Crystal; Space group; System; observed; Theory; Remark; Result
Pt3Pb7; Im-3m; -; -; r2SCAN-L; -; computed band gap 0.00 eV
BaIrGe; P4/nmm; (100) surface, 10.5 Å film; -; HISS+SOC; -; density of states within about 0.2 eV of the Fermi level 0.424 states/eV per atom
FeVO4; I-4m2; Sn substituting for V, 1 in 4; -; r2SCAN; -; "net spin moment of the cell 1 μB; largest spin moment on one atom 3.752 μB"
MgAl2B6; P6/mmm; (10-10) face, 4.5 Å slab; -; r2SCAN; -; work function 5.06 eV
orthorhombic TlO4Cl; -; -; volume = 17.02 Å³/atom (diffraction); HSE06; -; volume 18.0 Å³/atom
Nb2AuC; R-3m; neutral Au vacancy, 28-atom cell, from the pure elements; -; PET-OMAD-S (machine-learned potential); -; formation energy 1.87 eV
DyAgTe2; P-421m; (001) surface, 4.7 Å film; -; PET-OMat-S (machine-learned potential); doubtful; surface energy 0.13 J/m2
In5GaNP4As; R3; -; -; r2SCAN; -; electron effective mass 0.05 m_e
Y6VO12; R-3; neutral O-site vacancy (next to 4 Y), supercell of 38 atoms; -; PBEsol; doubtful; net spin moment of the cell 0.000 μB
SrPdF6; R-3m; -; -; HSE06; -; "computed widest gap near the Fermi level 4.404 eV; computed gap between filled and empty levels 4.404 eV"
Pb4S3Se; Fmm2; neutral S antisite on the Pb site (next to 5 S and 1 Se), supercell of 32 atoms; -; LDA; doubtful: the moment doesn't fit the electron count, so bands are partly filled on this k-mesh; "net spin moment of the cell 1.655 μB; largest spin moment on one atom 0.713 μB"
Hf3Rh2PdGaAl2; Amm2; (010) face, 18.6 Å slab; -; PBEsol; -; computed band gap 0.00 eV
LaPdSi; P63/mmc; -; -; PET-OMat-S (machine-learned potential); -; lowest optical phonon at the zone centre (negative if imaginary) 62.70 cm⁻¹
YScCSe; P63mc; -; -; PET-OMat-S (machine-learned potential); -; "shear modulus (Hill average) 70.56 GPa; Young's modulus (Hill average) 172.4 GPa; elastic constant C11 191.3 GPa; elastic constant C12 57.11 GPa; elastic constant C13 55.80 GPa; elastic constant C33 211.1 GPa"
TiRh2Al3; P4/mmm; (110) face, 4.2 Å slab; -; r2SCAN; -; density of states within about 0.2 eV of the Fermi level 0.726 states/eV per atom
MgCu2P2O8; P1; Sb substitutional on P (site 2 of 2), 1 of 8 replaced; -; PBEsol; -; "net spin moment of the cell 0.000 μB; largest spin moment on one atom 0.601 μB"
Ga2AlAs3; P31m; -; -; PBEsol; -; "elastic constant C13 31.80 GPa; elastic constant C33 151.8 GPa; elastic constant C44 33.15 GPa; Poisson's ratio (Hill average) 0.257; Vickers hardness (empirical estimate) 6.175 GPa; longitudinal speed of sound in a polycrystal 5.118 km/s"
La2SnO; P4/nmm; -; -; TM; -; density of states within about 0.2 eV of the Fermi level 0.255 states/eV per atom
TaSiTe; P4/nmm; neutral Si antisite on the Te site, 24-atom supercell, referenced to the pure elements; -; SG4; doubtful: it includes the strain energy of another functional's geometry; formation energy 1.31 eV
MgPd3Au3; P63/m; (0001) surface, 9.3 Å film; -; HSE06; doubtful; work function 4.88 eV
BaSrTe2; R3m; -; -; HSE06; -; computed band gap 2.44 eV
Cd7HgS8; P3m1; neutral S-site vacancy (site 8 of 8), 48-atom supercell, referenced to the pure elements; -; PET-OMat-S (machine-learned potential); -; formation energy 1.94 eV
Fe6CoPt2Ni; P4mm; Cu substitutional on Fe (next to 4 Fe and 8 Pt), Cu doping level: 8.33%; -; OFR2; -; "density of states within about 0.4 eV of the Fermi level 0.730 states/eV per atom; spin polarisation near the Fermi level -44.79 %; net spin moment of the cell 36.7 μB; largest spin moment on one atom 3.167 μB"
Au2Cu2SnBi; I4mm; (100) face, 8.4 Å slab; -; HSE06; -; computed band gap 0.00 eV
CuMoO4; Cmcm; (110) face, 14.4 Å slab; -; r2SCAN; -; largest spin moment on one atom 0.969 μB
Hf3TiN; Amm2; -; -; PET-OMAD-S (machine-learned potential); -; formation energy -0.78 eV/atom
ScCoFeSi2; I-4m2; Os substitutional on Fe, 1 of 5 replaced; -; LDA; -; density of states within about 0.4 eV of the Fermi level 0.607 states/eV per atom
CaCuSn; P-62m; (10-10) face, 12.7 Å slab; -; vdW-DF3-opt2; -; density of states within about 0.2 eV of the Fermi level 0.549 states/eV per atom
CaIr2GaSi; P4/nmm; (100) face, 4.1 Å slab; -; LDA; doubtful: it includes the strain energy of another functional's geometry; surface energy 1.68 J/m2
SrLa2RuO6; R-3; neutral Li in an interstitial position, supercell of 30 atoms; -; r2SCAN; doubtful; computed widest gap near the Fermi level 1.172 eV
K4Ba4Hg4BiSb3; P-43m; -; -; HSE06; -; volume 36.6 Å³/atom
Y3Ni2Si2; Immm; (010) face, 6.1 Å slab; -; HSE06; -; work function 3.68 eV